DFT results

HfSi3C3Sn (P3m1) | rev-vdW-DF2 | D(E) averaged from about 0.2 eV below to about 0.2 eV above E_F: 0.339 states/eV per atom
BiTl (P4/mmm, No. 123) | PBE+D3 | D(E) averaged from about 0.4 eV below to about 0.4 eV above E_F: 0.518 states/eV per atom | Γ-point frequency of the computational cell's topmost phonon branch: 69.24 cm⁻¹
Cd4S3Se3Zn2 (P3m1, No. 156), under biaxial strain of -0.75% in the (0001) plane | PBE | lattice strain Δd/d_0 of the (0001) planes: 0.553 %
beta-K2SO4-type barium orthosilicate, under biaxial strain of -1.5% in the (010) plane | PBEsol | ΔE vs. the undeformed cell: 3.884 meV per atom | average in-plane stress (tensile positive): -2.530 GPa
wurtzite MgO (P63mc), +3% biaxial strain in the (11-20) plane | PBE | reciprocal of the direction-averaged inverse hole effective mass: 1.040 m_0 | ΔE vs. the undeformed cell: 11.73 meV per atom | average in-plane stress (tensile positive): 5.255 GPa
Al2O6SrZr (P4/mmm, No. 123) | PBE | a: 3.716 angstrom | lattice parameter c: 7.453 angstrom | density ρ: 5.304 g/cm³ | average nearest-neighbor distance: 1.997 angstrom
ordered Zn2Sn0.5Si0.5O4 (I-4, No. 82) | r²SCAN | E_f: -1.91 eV per atom
ordered Ge0.25Si0.75 (R3m, No. 160) | PBEsol | a: 3.880 angstrom | lattice parameter c: 38.01 angstrom | density ρ: 3.155 g/cm³ | average nearest-neighbor distance: 2.366 angstrom
BGaN2 (P3m1, No. 156) | PBEsol | bulk elastic modulus: 246 GPa
Al3C5Nb3 (P6_3/mmc, No. 194) | PBEsol | E_f: -0.32 eV per atom
Ba2O6ScTa (Pmm2, No. 25), under biaxial strain of -1% in the (010) plane | LAK | electron band mass: 0.48 m_0
rubidium tetrafluoroborate (RbBF4) (Cmcm, No. 63) | HSE06 | calculated minimum direct band gap: 9.807 eV
ZrTaGe2 (Pmmm) | PET-MAD-S 1.6 (machine-learned potential) | polycrystalline shear modulus in the Voigt-Reuss-Hill approximation: 58.55 GPa | E_Hill: 152.7 GPa
ordered Cs1.5Rb0.5PtCl6 (P-4m2, No. 115), shear strain of +4.5% between the [001] and [100] directions | PBEsol | calculated minimum direct band gap: 1.943 eV
TiWS3Te (P3m1) | LDA | D(E) averaged from about 0.2 eV below to about 0.2 eV above E_F: 0.698 states/eV per atom | max. atomic spin moment m_s: 0.000 Bohr magnetons
Ba3O9Sn2Zr (P4/mmm, No. 123), at 2 GPa | LDA | calculated minimum direct band gap: 1.654 eV
FeNiO4Pd2 (C2/m, No. 12) | PBE | D(E) averaged from about 0.2 eV below to about 0.2 eV above E_F: 0.724 states/eV per atom | spin polarization near the Fermi level: -24.04 % | max. atomic spin moment m_s: 1.166 Bohr magnetons
ordered Y3Ga0.5Al0.5N4 (C2/m, No. 12) | PBEsol | lowest optical phonon frequency at Γ (imaginary shown as negative): 59.84 cm⁻¹
tin(II) sulfide (SnS) (P6_3mc, No. 186), lattice fixed to that of PbS | rev-vdW-DF2 | lowest optical phonon frequency at Γ (imaginary shown as negative): 35.40 cm⁻¹
ordered Ga0.5Al0.5As0.75Sb0.25 (Pm, No. 6) | r²SCAN | lowest optical phonon frequency at Γ (imaginary shown as negative): 63.40 cm⁻¹
iridium (Ir) (Fd-3m, No. 227) | PET-OMAD-S (machine-learned potential) | atomic volume: 15.1 Å3/atom [observed: Ir (Fm-3m): volume = 14.15 Å³/atom (diffraction)]
Ga2InN3 (R3, No. 146) | HSE06@PBE | calculated energy band gap: 1.92 eV
aluminum nitride (AlN) (Fm-3m, No. 225) | RPBE | calculated energy band gap: 4.33 eV [observed: AlN (P63mc): band gap = 6.28 eV]
ordered LiAl0.25Ga0.75O2 (P1, No. 1), under biaxial strain of -2.4% in the (001) plane | r²SCAN | ΔE vs. the undeformed cell: 6.990 meV per atom | average in-plane stress (tensile positive): -3.863 GPa
WMoSe4, sheet, +1% biaxial strain in its plane | PBE | average nearest-neighbor distance: 2.549 angstrom | thickness d from the bottommost to the topmost atom: 3.325 angstrom | d_min(Se–first shell): 2.547 angstrom | longest Se–neighbour distance in the first coordination sphere: 2.555 angstrom
GdGaAl2O6 (R3) | MACE-MPA-0+D3(BJ) (machine-learned potential) | E_f: -2.98 eV per atom
AlCu3In2O6 (C2/m, No. 12), uniaxial strain ∥ [001]: +1.5% | PBEsol+D3 | calculated energy band gap: 0.64 eV
wurtzite gallium(III) arsenide (P6_3mc, No. 186), uniaxial strain ∥ [0001]: +3.6% | PBEsol (remark: without LO-TO splitting) | highest Γ-point phonon frequency: 260 cm⁻¹ [observed: GaAs (P63mc): highest zone-centre phonon = 267 cm⁻¹ (nanostructure, Raman scattering at room temperature)]
Sb4S3Te3 (R3m) | r²SCAN (remark: doubtful: it includes the strain energy of another functional's geometry) | E_f: -0.17 eV per atom
AlBN2 (Pmm2, No. 25), at 3 GPa | LDA | electron band mass: 0.47 m_0
Mo (Im-3m), +1.2% uniaxial strain along [111] | LDA | atomic volume: 15.2 Å3/atom [observed: unstrained Mo (Im-3m): volume = 15.59 Å³/atom (diffraction)]
N2TaW (Cm, No. 8), under biaxial strain of -0.8% in the (001) plane | MACE-MPA-0 (machine-learned potential) | ΔE vs. the undeformed cell: 1.195 meV per atom | average in-plane stress (tensile positive): -2.047 GPa